Computed values

Within r2SCAN+U, Tl$_{2}$NiGeO$_{5}$ in P2$_{1}$ is found to have an average volume per atom of 14 Å³/atom.

CsSr$_{4}$YAs$_{4}$ in Pmc2$_{1}$ was studied in r²SCAN, where its average volume per atom equals 35 Å³/atom.

BeSiN$_{2}$ in Pmc2$_{1}$ was studied in r²SCAN, where its average volume per atom equals 8 Å³/atom. Experiment gives BeSiN2 (Pna21) a volume of 8.36 Å³/atom (diffraction).

Within r²SCAN, CaTi$_{2}$Te$_{5}$ in C2/m is found to have an average volume per atom of 29 Å³/atom.